SrO4Br2 (Ccce) / PBEsol+D3(BJ) (remark: doubtful: it relaxed to a cell whose proportions differ from the given one's by over 8%; without LO-TO splitting) / highest-frequency Γ mode without LO–TO splitting 704 cm-1
orthorhombic Sb2Se3, -2% (100) biaxial strain / r2SCAN+D3(BJ) / strain-induced change in total energy 5.268 meV per atom / direction-averaged in-plane stress σip (positive for tension) -1.540 GPa
Hf2Ti2Al3 intermetallic (P6/mmm) / HSE06 / bulk modulus B 118 GPa
Al2SeS (Cm) / PBEsol on HSE06 bands with spin–orbit coupling / electron mobility averaged over all directions at room temperature 77.92 cm2/V·s / Tr(μh)/3 at room temperature 70.95 cm2/V·s
Cu3Sc3SiSe8 (P-4), -2.4% (001) biaxial strain / HSE06 / εzz (z normal to the (001) plane) 3.430 %
Cs2ZnSiTe4 (I-42m) / PBEsol / hole effective mass mh* harmonically averaged over directions 0.484 m0 / arithmetic mean of the Voigt and Reuss shear moduli 9.24 GPa / Young's modulus (Voigt–Reuss–Hill average) 23.82 GPa / C11 30.16 GPa / C12 12.14 GPa
scandium hafnium nitride Sc2HfN (Immm) / PBEsol / cell volume per atom 18 A^3/atom
sodium indium phosphide Na3InP2 (Ibam), -3% (001) biaxial strain / r²SCAN / lattice parameter a 6.486 angstrom / cell length b 13.35 angstrom / lattice constant c 6.609 angstrom / calculated density 2.852 g/cc / average nearest-neighbor distance 2.709 angstrom / shortest Na–neighbor distance in the first coordination shell 2.781 angstrom
ZrWCoSi2 (I-4m2) / PBEsol+DMFT / maximum long-time d-shell magnetic moment in the paramagnetic phase 0.615 Bohr magnetons / max. instantaneous d moment 1.520 Bohr magnetons / effective mass enhancement 1.528
BaSrZnB2O6 (Cm) / vdW-DF-C09 (remark: doubtful) / hole effective mass mh* harmonically averaged over directions 1.234 m0
mercury zinc selenide Hg3Zn4Se7 (R3) / r²SCAN / cell volume per atom 25 A^3/atom
NiNb intermetallic (P2_1/m), lattice fixed to that of NiHf / HSE06 / calculated Eg 0.0 eV
Cd2Zn3S2Se3 (Imm2), -2.25% uniaxial strain along [010], other dimensions held / v2-sregTM / calculated lowest direct band-gap energy E_dir 1.376 eV
rubidium actinium yttrium sulfide Rb2AcYS4 (P2/m), lattice fixed to that of Rb2AcYSe4 / TPSSh / calculated Eg 3.5 eV
pyrite-type MgO2 / M08-HX / calculated lowest direct band-gap energy E_dir 9.847 eV [experiment: MgO2 (Pa-3): optical gap = 4.41 eV (nanostructure, UV-Vis absorption)]
YNi4Ga intermetallic (Cmmm) / r²SCAN / calculated density 7.902 g/cc / average nearest-neighbor distance 2.494 angstrom / lattice parameter a 4.953 angstrom / cell length b 8.399 angstrom / lattice constant c 3.974 angstrom / average nearest-neighbor distance at the 8-coordinate Ga site 2.441 angstrom
ordered In0.5Al0.5P0.75As0.25 (R3m), ε_biax = +3% in the (0001) plane, all other strains zero / r²SCAN (remark: without LO-TO splitting) / highest-frequency Γ mode without LO–TO splitting 422 cm-1
rutile VO2 (P4_2/mnm) / PBEsol+DMFT / calculated Eg 0.0 eV [experiment: VO2 (monoclinic M1, P21/c): band gap = 0.7 eV (approximate, insulating phase below 68 C)]
Ti2ZnN (P63/mmc), +2% biaxial strain in the (0001) plane / LDA / N(E) within ~0.2 eV of EF 0.466 states/eV per atom / strain-induced change in total energy 10.33 meV per atom / direction-averaged in-plane stress σip (positive for tension) 6.937 GPa
rubidium gold iodide Rb4AuI3 (Cmmm), at 6 GPa / CAM-B3LYP / calculated Eg 6.6 eV
beryllium lead antimonide BePbSb2 (I-42d) / PBEsol / N(E) within ~0.4 eV of EF 0.189 states/eV per atom / arithmetic mean of the Voigt and Reuss shear moduli 23.66 GPa / Young's modulus (Voigt–Reuss–Hill average) 60.77 GPa / C11 69.79 GPa / C12 36.89 GPa / C13 35.33 GPa
ordered Sr0.5Ca0.5TiN2 (P4mm) / SevenNet-l3i5 (machine-learned potential) / formation energy -1.4 eV atom⁻¹
ordered Mo0.5W0.5Ge2 (Cmmm) / vdW-DF3-opt1 / cell volume per atom 15 A^3/atom
Ni2Al intermetallic (Cmc2_1) / LDA / cell volume per atom 11 A^3/atom
sodium tin sulfide NaSnS2 (R-3m) / LDA / N(E) within ~0.2 eV of EF 0.532 states/eV per atom / average vF 3.579 10⁵ m/s
ordered Ga0.25Al0.75P0.5Sb0.5 (R3m) / N12 / cell volume per atom 24 A^3/atom
Zn3AsBr2Cl (Pm) / r²SCAN / electron band mass 0.22 m0
ZrNb3C2N2 (Pmmm) / TM (remark: doubtful: it includes the strain energy of another functional's geometry) / formation energy -1.1 eV atom⁻¹
InAl2P2As (I-4m2), -4.5% (110) biaxial strain / evGW@r2SCAN / calculated Eg 1.8 eV
indium nitride InN / HSE06 / cell volume per atom 15 A^3/atom [experiment: volume = 15.39 Å³/atom (diffraction)]
ScTiFeRe3 intermetallic (R3m) / PBEsol / formation energy -0.2 eV atom⁻¹
ordered In0.5Ga0.25Al0.25As (Amm2) / PET-OMAD-S (machine-learned potential) / cell volume per atom 25 A^3/atom